CrPt6Pb intermetallic (No. 123) was studied in revTPSS, where its magnetic moment equals 0.36 μB per atom.
Within r2SCAN, silica (No. 180) is found to have a density of 2.433 g/cm³, a mean distance to the nearest neighbour of 1.609 Å, a lattice constant a of 5.062 Å, a lattice constant c of 5.544 Å and a shortest distance from Si to another atom of 1.609 Å. In the lab, it shows a density of 2.53 g/cm³ (β-quartz, high-temperature phase) and a = 5.01, c = 5.446 Å (β-quartz).
Within mBEEF, ordered AlP0.5As0.5 (No. 160) is found to have a volume of 21.6 Å³ per atom.
lithium lutetium nickel germanide (LiLuNiGe) (No. 216) was studied in PET-OMat-S (machine-learned potential), where its bulk modulus equals 93 GPa.
Within PET-MAD-S 1.6 (machine-learned potential), YScAl6 intermetallic (No. 123) is found to have a shear modulus (Hill average) of 61.07 GPa, a Young's modulus (Hill average) of 144.2 GPa, an elastic constant C11 of 146.7 GPa, an elastic constant C12 of 37.91 GPa, an elastic constant C13 of 40.49 GPa and an elastic constant C33 of 146.4 GPa.
fcc cobalt (-3% strain applied along the [001] axis) was studied in PBEsol, where its magnetic moment equals 1.63 μB per atom. When unstrained Co (fcc, Fm-3m) is measured, the saturation moment per atom is 1.7 μB (approximate value).
tellurium dioxide (No. 135) was studied in HSE06+D3(BJ), where its calculated band gap equals 4.79 eV. In the lab, TeO2 (α, P41212) shows an optical gap of 3.75 eV.
hafnium platinum oxide (HfPtO4) (No. 65) was studied in SevenNet-l3i5 (machine-learned potential), where its formation energy equals -1.97 eV per atom.
F2OSn2 (No. 137) was studied in PBE0@PBE, where its calculated band gap equals 3.48 eV.
Sc3CoAu2 intermetallic (No. 123) was studied in PBEsol+DMFT, where its largest lasting moment of a d shell in the paramagnet equals 0.338 μB, its largest instantaneous moment of a d shell equals 1.458 μB and its mass enhancement of the quasiparticles equals 1.194.
Rh3Zn2In intermetallic (No. 123) was studied in PBEsol+SOC, where its density of states within about 0.2 eV of the Fermi level equals 0.427 states/eV per atom.
Within r2SCAN, barium digermanide (No. 164) is found to have a volume of 27.9 Å³ per atom. Experiment gives BaGe2 (I41/amd) a volume of 27.93 Å³/atom (diffraction).
Within PET-OMat-S (machine-learned potential), AuCu3-type Al3Pu is found to have a volume of 19.3 Å³ per atom.
Hf5S3Te (No. 8) was studied in SCAN+rVV10, where its density of states within about 0.2 eV of the Fermi level equals 0.472 states/eV per atom.
V8Zn intermetallic (No. 139) (+1% strain applied along the [100] axis) was studied in r2SCAN, where its energy relative to the unstrained cell equals -0.349 meV/atom and its uniaxial stress, positive in tension equals 0.043 GPa.
CuCo3Au3In3 intermetallic (No. 156) was studied in PBEsol+DMFT, where its largest lasting moment of a d shell in the paramagnet equals 0.884 μB, its largest instantaneous moment of a d shell equals 1.609 μB and its mass enhancement of the quasiparticles equals 2.127.
ordered Ba0.5Ca0.5CdBi2 (No. 74) was studied in MGGAC, where its calculated band gap equals 0.00 eV.
Within PBEsol, Pt2Ag intermetallic (No. 139) is found to have a density of 17.83 g/cm³, a mean distance to the nearest neighbour of 2.745 Å, a lattice constant a of 2.745 Å, a lattice constant c of 12.31 Å and a mean distance from the Pt site to its 12 nearest neighbours of 2.788 Å.
tungsten trioxide (No. 113) was studied in LDA (remark: doubtful: it includes the strain energy of another functional's geometry), where its formation energy equals -2.45 eV per atom. As measured, WO3 (P21/c) has a formation enthalpy of -201.45 kcal/mol (298 K, yellow form).
Within r2SCAN+D3(BJ)+SOC, C5H3Cl2HgI2N (C2/c) is found to have a volume of 19.4 Å³ per atom. When C5H3Cl2HgI2N (C2/c) is measured, the volume is 19.44 Å³/atom (110 K, diffraction).
Within RPA@r2SCAN, ZrNiCuIn (F-43m) is found to have a formation energy of -0.40 eV per atom.
Within r2SCAN, CaSnCl6 (P312) is found to have a bulk modulus of 27 GPa.
Within HSE03, Ni3In2Bi (P6/mmm) (+2.25% biaxial strain in the (0001) plane) is found to have a calculated band gap of 0.00 eV.
Within r2SCAN, TlLaIn2Cl6 (R3) (remark: doubtful: it relaxed to a cell whose proportions differ from the given one's by over 8%) is found to have an electron effective mass of 1.42 electron masses.
Br4Rb2S (No. 139) (sheared by +3% between the [100] and [001] axes) was studied in PBEsol+D3, where its calculated smallest direct gap equals 1.741 eV.
Ag2AsF5O (No. 44) was studied in SOGGA, where its electron effective mass equals 0.53 electron masses.
tantalum cobalt silicide (TaCoSi) (No. 131) was studied in r2SCAN, where its volume equals 15.1 Å³ per atom.
Within r2SCAN, Au2InBi intermetallic (No. 123) (-0.75% strain applied along the [100] axis) is found to have a lattice constant c of 5.803 Å, a density of 12.20 g/cm³, a mean distance to the nearest neighbour of 2.902 Å, a shortest distance from Au to its first shell of neighbours of 2.902 Å, a longest distance from Au to its first shell of neighbours of 2.902 Å and a mean transverse strain of 0.343 %.
Within r2SCAN, Cd7PbS7Se (No. 160) is found to have a calculated band gap of 1.30 eV.
Mn2ZnC (R-3m) was studied in PET-OMat-S (machine-learned potential) (remark: without LO-TO splitting), where its highest zone-center phonon equals 640 cm⁻¹.
Within r2SCAN, titanium zinc carbide (Ti8ZnC4) (No. 87) is found to have a formation energy of -0.73 eV per atom.
Zr4Nb4Mo intermetallic (No. 139) was studied in r2SCAN, where its volume equals 19.8 Å³ per atom.